{"compound": "Ge2SeSO6", "space_group": "Pm", "method": "SevenNet-l3i5 (machine-learned potential)", "remark": "doubtful: it relaxed to a cell whose proportions differ from the given one's by over 8%", "bulk modulus [GPa]": 9}
{"compound": "rubidium aluminate", "space_group": "Pna21", "method": "SevenNet-l3i5+D3(BJ) (machine-learned potential)", "remark": "doubtful", "volume [Å³ per atom]": 15.6, "expt.": "RbAlO2 (Fd-3m): volume 15.47 Å³/atom (diffraction)"}